First-principles data

* NbS8TaW2 in No. 25: GFN1-xTB (tight binding) density of states within about 0.4 eV of the Fermi level 0.514 states/eV per atom
* AsAu3S3 in No. 161: PBEsol bulk modulus 36 GPa
* CNNbZr in No. 123, neutral nitrogen vacancy defect (Vac_N), 32 atoms per supercell: PBEsol mean outward shift of the defect site's first shell of neighbours 0.065 Å, largest shift of a host atom 0.088 Å
* Cl3CoCs in No. 194: optB88-vdW largest spin moment on one atom 2.464 μB; vs lab value: ordered moment = 3.11 μB (for Co, extrapolated to 0 K, by neutron diffraction, on a single crystal)